## Ni5PdGaTe2 in I4mm, #107
anisotropic Eliashberg theory in PBEsol results
anisotropic Eliashberg Tc: 0.0 K

## HfBe2 in P6_3/mmc, #194
anisotropic Eliashberg theory in PBEsol results
anisotropic Eliashberg Tc: 0.0 K

## SrPdP in P-6m2, #187
anisotropic Eliashberg theory in PBEsol results
anisotropic Eliashberg Tc: 0.7 K

## RbK7ZnSn in P3m1
anisotropic Eliashberg theory in PBEsol results
anisotropic Eliashberg Tc: 0.0 K

## rock-salt InP in Fm-3m, #225
anisotropic Eliashberg theory in PBEsol results
anisotropic Eliashberg Tc: 9.6 K

## LaTc4Si2 in Cmmm, #65
anisotropic Eliashberg theory in PBEsol results
anisotropic Eliashberg Tc: 6.1 K

## HfTaSe in P4/nmm, #129
anisotropic Eliashberg theory in PBEsol results
anisotropic Eliashberg Tc: 1.0 K

## NbSiAs in P4/nmm, #129
anisotropic Eliashberg theory in PBEsol results
anisotropic Eliashberg Tc: 0.0 K
experiment: superconducting temperature 8.2 K

## IrBe2 in I4/mmm, #139
anisotropic Eliashberg theory in PBEsol results
anisotropic Eliashberg Tc: 0.3 K

## CuHgSe2 in P-4m2, #115
anisotropic Eliashberg theory in PBEsol results
anisotropic Eliashberg Tc: 0.9 K

## Lu2IrPt in Fm-3m, #225
anisotropic Eliashberg theory in PBEsol results
anisotropic Eliashberg Tc: 0.0 K

## TaCdPbSb in P4/nmm
anisotropic Eliashberg theory in PBEsol results
anisotropic Eliashberg Tc: 2.2 K

## TaS in P-6m2
anisotropic Eliashberg theory in PBEsol results
anisotropic Eliashberg Tc: 8.0 K

## PtAg3 in Pm-3m, #221
anisotropic Eliashberg theory in PBEsol results
anisotropic Eliashberg Tc: 0.0 K

## CeRh6Si4 in P-6m2, #187
anisotropic Eliashberg theory in PBEsol results
anisotropic Eliashberg Tc: 0.0 K

## Ti3C2O in P63/mmc
anisotropic Eliashberg theory in PBEsol results
anisotropic Eliashberg Tc: 0.0 K

## Mo4SiP in P4/mcc, #124
anisotropic Eliashberg theory in PBEsol results
anisotropic Eliashberg Tc: 4.1 K

## ZrCu4Ag in F-43m, #216
anisotropic Eliashberg theory in PBEsol results
anisotropic Eliashberg Tc: 1.1 K

## LaPtIn in P-62m, #189
anisotropic Eliashberg theory in PBEsol results
anisotropic Eliashberg Tc: 0.5 K

## Cd2Pb3 in I4/mmm, #139
anisotropic Eliashberg theory in PBEsol results
anisotropic Eliashberg Tc: 4.7 K

## BaLaCu2Sb2 in P-3m1
anisotropic Eliashberg theory in PBEsol results
anisotropic Eliashberg Tc: 0.2 K

## ThReAl in Imma
anisotropic Eliashberg theory in PBEsol results
anisotropic Eliashberg Tc: 4.6 K

## SrCaPd2H4 in P4/mmm, #123
anisotropic Eliashberg theory in PBEsol results
anisotropic Eliashberg Tc: 0.5 K

## PaO2 in Fm-3m
anisotropic Eliashberg theory in PBEsol results
anisotropic Eliashberg Tc: 0.8 K